[HSE06+D3] Bi2Se2Te (space group R3m), sheet, 2 layers: calculated lowest direct band-gap energy E_dir = 0.883 eV [expt.: bulk Bi2Se2Te (alloy, R-3m): band gap 0.25 eV (ARPES at 10-80 K)]
[r²SCAN] CaPt₂Ga₂ intermetallic (space group I4/mmm), (100) slab, thickness t = 4.1 Å (remark: doubtful): density of states N(E) averaged over approximately E_F ± 0.2 eV = 0.582 states/eV per atom
[optB88-vdW] Br₂Li₅N(010) surface (space group Immm), thickness t = 14.9 Å: electron affinity (EA) = 2.09 eV
[GGA-PBEsol] Mg3Sc4Rh (space group P4/mmm), (110) surface, 11.5 Å film: electron work function = 3.60 eV
[GGA-PBEsol] Y3ScO (space group R-3m), Cl substituting for O, 1 in 7: density of states N(E) averaged over approximately E_F ± 0.4 eV = 1.149 states/eV per atom
[vdW-DF-C09] cadmium zinc sulfide CdZnS₂ (space group Pmn2₁), (100) slab, thickness t = 7.9 Å: ionization potential = 6.18 eV
[PBEsol+DMFT] orthorhombic LaO₃Ti (space group Pnma): largest long-lived d-shell local moment in the paramagnetic state = 0.433 μB, instantaneous d-shell moment (maximum over sites) = 1.350 μB
[HSE] NO₃SbSr₂ (space group Cmcm): V/N = 14.6 Å^3/atom
[r²SCAN] Ru₄IrRh₃Co₆ intermetallic (space group Pm) (remark: doubtful: it includes the strain energy of another functional's geometry): energy of mixing ΔE_mix (reference states: Ru₂Rh₂Co₃ and Ru₂Ir₂Co₃, both in space group R3m) = -3.159 meV per atom
[WC] YPt2In (space group P21/m) (remark: doubtful): density of states N(E) averaged over approximately E_F ± 0.2 eV = 0.509 states/eV per atom
[r²SCAN] As₃GaIn₃Sb (space group Pmm2), point defect V_Sb (q = 0), calculated in a cell of 32 atoms: total magnetic moment per cell = 1 μB, largest single-site spin moment (m_max) = 0.073 μB
[HSE] C₄SiTi₂W (space group Cm): calculated band gap = 0.00 eV
[r²SCAN] titanium selenide Ti₃Se₅ (space group P-1), point defect I_Se (site 3 of 5), 1/20 substitution: energy of substitution = 0.96 eV
[vdW-DF] Cu2ZnSnSe4 (space group I-42m), Zr substituting for Sn, 1 in 5 (remark: doubtful: it includes the strain energy of another functional's geometry): energy of substitution = -2.43 eV
[MS-PBEl] AtCs₄O₅ (space group I4), point defect Oᵢ (q = 0), 30-atom supercell, elemental reference states (remark: doubtful: it includes the strain energy of another functional's geometry): E_form = 1.77 eV
[HSE] Mg₄MnSTe₄(100) surface (space group I-4), thickness t = 19.7 Å: magnetic moment per atom = 0.50 μB/atom
[r²SCAN] As₄Ga₃In₃P₂ (space group P3m1), point defect V_In (q = 0) (next to 1 As and 3 P), calculated in a cell of 48 atoms: average outward movement of the atoms coordinating the defect site = -0.145 angstrom, largest displacement magnitude among host-lattice atoms = 0.204 angstrom
[r²SCAN] C₃HfO₂Zr₅ (space group Cm): aggregate shear-wave velocity V_S = 3.912 km s⁻¹, Debye temperature (elastic) = 540.4 K
[r²SCAN] Al₂GaIn₂N₇Sc₂ (space group Cm): m_h* (harmonic average over directions) = 0.978 m_0
[r2SCAN+rVV10] lanthanum nickel silver silicide LaNiAgSi₂ (space group P4/nmm), (100) slab, thickness t = 4.2 Å: calculated band gap = 0.00 eV
[HSE] CaINSr (space group P6₃mc), point defect V_Ca (q = 0), 32-atom supercell, elemental reference states (remark: doubtful: it includes the strain energy of another functional's geometry): E_form = 4.63 eV
[GGA-PBEsol] Y₃Sc₇ intermetallic (space group C2/m) (remark: without LO-TO splitting): top zone-centre optical mode = 194 cm^-1
[vdW-DF-cx] La₅Ir₂Sn intermetallic (space group Fmmm), point defect Pb_Sn, 1/4 substitution (remark: doubtful: it includes the strain energy of another functional's geometry): energy of substitution = 0.41 eV
[PET-OMAD-S (machine-learned potential)] AsB₄GaP₃Sb (space group P1): G_H = 91.25 GPa, VRH Young's modulus = 220.7 GPa, largest normal-mode wavenumber at the simulation cell's Brillouin-zone center = 734.3 cm^-1, energy of mixing ΔE_mix (reference states: GaB₄P₄Sb and GaB₄As₄Sb, both in space group I-4) = 1.028 meV per atom, Poisson's ratio from the Hill-averaged bulk and shear moduli = 0.209, theoretical Vickers hardness (H_v, empirical model) = 13.78 GPa